Calculated properties

According to r²SCAN, HfSiO4 [I41/amd] (temperature: 300) has a lattice thermal conductivity κL in the c direction at 300 K from the phonon BTE with the r2SCAN functional of 22.20 W m-1 K-1. When it is measured, the thermal conductivity is 13.3 W/(m K) (polycrystal, 97.6% dense, 303 K, laser flash and hot disk). At the r²SCAN level, Ag2HgSiTe4 [I-4, #82] (temperature: 300) shows a lattice thermal conductivity κL in the c direction at 300 K from the phonon BTE with the r2SCAN functional of 0.47 W m-1 K-1. According to r²SCAN+rVV10, ordered Mg0.25Cd0.75Te2 [R-3, #148] (temperature: 300) has a lattice thermal conductivity κL in the c direction at 300 K from the phonon BTE with the r2SCAN functional of 0.83 W m-1 K-1. According to r²SCAN+rVV10, HfSe3 [P21/m, #11] (temperature: 300) has a lattice thermal conductivity κL in the c direction at 300 K from the phonon BTE with the r2SCAN functional of 0.92 W m-1 K-1.